- triclinic C14H10N4O4 (No. 2), at 2 GPa: HSE06+D3 lattice constant a 3.518 Å, length of lattice vector b 7.332 Å, c 11.92 Å, density 1.660 g cm⁻³, mean NN distance 1.138 Å, shortest bond length from H to its first coordination sphere 1.063 Å [observed: C14H10N4O4 (P-1): a = 3.684, b = 7.582, c = 12.451 Å (single crystal, 298 K, single-crystal X-ray diffraction, on the paper's own axes)]
- Sr2Ca2AsBiO (I4mm), +1.5% biaxial strain in the (110) plane: r2SCAN lattice constant a 4.748 Å, c 17.10 Å, density 4.784 g cm⁻³, mean NN distance 2.786 Å, shortest bond length from Sr to its first coordination sphere 2.543 Å, maximum distance from Sr to its first-shell neighbors 3.477 Å
- hexagonal SiHCl3 (No. 173), at 2 GPa: HSE06+D3 lattice constant a 6.683 Å, c 5.727 Å, density 2.031 g cm⁻³, mean NN distance 1.796 Å, mean distance between the Cl site and its first-shell neighbors 2.021 Å
- cubic SiBr4 (No. 217): HSE06+D3 (remark: doubtful: two programs disagree under rev-vdW-DF2) lattice constant a 7.574 Å